Computed values

* SrOsF6 (R-3): HSE (remark: doubtful: the run may have ended in a false, metastable or unconverged electronic or spin state) lowest optical phonon at the zone centre (negative if imaginary) -535.2 cm⁻¹
* chalcopyrite silver gallium diselenide (I$\bar{4}$2d, No. 122), [001], [110] shear strain component = +2.25%: r²SCAN50 onset of strong absorption (10 per μm) 4.484 eV, reflectance at 589 nm 16.07 %, refractive index at 589 nm 2.338, extinction coefficient at 589 nm 0.000, refractive index at 193 nm 2.842, extinction coefficient at 193 nm 1.100 [lab value: unstrained AgGaSe2 (chalcopyrite, I-42d): refractive index 2.6 (mid-infrared)]
* PbMnCdF$_{6}$ (P312, No. 149), constrained to the PbMnZnF$_{6}$ lattice: HSE magnetic moment 0.56 μB/atom
* 1T-niobium(IV) selenide (P$\bar{3}$m1, No. 164): rVV10 volume 22.6 Å³/atom [lab value: NbSe2 (P-6m2): volume 22.24 Å³/atom (diffraction)]
* InAl$_{3}$P$_{2}$SbAs (Cm, No. 8), biaxial ε$_{∥}$ = +1%, (100) plane: r²SCAN calculated smallest direct gap 1.194 eV
* V$_{4}$MnIr$_{5}$ (P4/mmm, No. 123): MACE-MPA-0 (machine-learned potential) formation energy -0.44 eV/atom
* wurtzite InAs (P63mc): r²SCAN density 5.530 g/cm³, mean distance to the nearest neighbour 2.643 Å, lattice constant a 4.310 Å, lattice constant c 7.082 Å, mean distance from the As site to its 4 nearest neighbours 2.645 Å [lab value: a = 4.274 Å (wurtzite); InAs (sphalerite, F-43m): density 5.66 g/cm³]
* LaNi3PtIn6 (Amm2): r²SCAN+rVV10 density of states within about 0.4 eV of the Fermi level 0.424 states/eV per atom
* LaPd$_{4}$Si (Cmmm, No. 65): MACE-MPA-0 (machine-learned potential) lowest optical phonon at the zone centre (negative if imaginary) 53.27 cm⁻¹
* AlAg$_{3}$ (Pm$\bar{3}$m, No. 221): TM formation energy -0.04 eV/atom
* zinc-blende SiGe (F-43m), -1.2% uniaxial strain along [001]: PBEsol0 calculated smallest direct gap 3.319 eV
* LiCuAl$_{2}$Se$_{2}$S$_{2}$ (C2, No. 5): GGA-PBEsol electron effective mass 0.25 m_e
* Sr2ScTaO6 (P4/mmm): r²SCAN lattice constant a 4.045 Å, lattice constant c 8.174 Å, density 6.173 g/cm³, mean distance to the nearest neighbour 2.136 Å
* CoPd$_{7}$ (Fm$\bar{3}$m, No. 225): HSE density of states within about 0.2 eV of the Fermi level 0.449 states/eV per atom, spin polarisation near the Fermi level -60.30 %, largest spin moment on one atom 2.596 μB
* Ni$_{2}$FeGaN (P4/mmm, No. 123): GGA-PBEsol volume 10.4 Å³/atom
* Sn$_{3}$S$_{4}$Se$_{2}$, isolated sheet: HSE06@PBE electron affinity 4.94 eV
* Rh$_{5}$Al$_{3}$ (Cmmm, No. 65), biaxial ε$_{∥}$ = +1%, (001) plane: r²SCAN lattice constant a 6.444 Å, lattice constant b 8.374 Å, lattice constant c 4.056 Å, density 9.036 g/cm³, mean distance to the nearest neighbour 2.562 Å, shortest distance from Al to its first shell of neighbours 2.490 Å
* Li$_{7}$Ga (P$\bar{1}$, No. 2): GGA-PBEsol volume 17.4 Å³/atom
* CoPdAs (F$\bar{4}$3m, No. 216): WC density of states within about 0.2 eV of the Fermi level 0.838 states/eV per atom, mean Fermi velocity 3.048 10⁵ m/s
* Zr$_{2}$Hf$_{2}$S$_{7}$Se (Cm, No. 8): LC-ωPBE calculated band gap 5.63 eV
* RhPd$_{8}$ (I4/mmm, No. 139): GGA-PBEsol density of states within about 0.2 eV of the Fermi level 2.156 states/eV per atom
* C$_{8}$H$_{32}$N$_{4}$O$_{16}$P$_{4}$ (I$\bar{4}$, No. 82), at 2 GPa: rVV10 (remark: doubtful) hole mass (harmonic mean over directions) 7.092 m_e
* TiNi2Pt (P4/mmm): N12-SX calculated band gap 0.00 eV
* ZrMnO$_{4}$ (P2$_{1}$/c, No. 14), at 3 GPa: r²SCAN largest spin moment on one atom 2.780 μB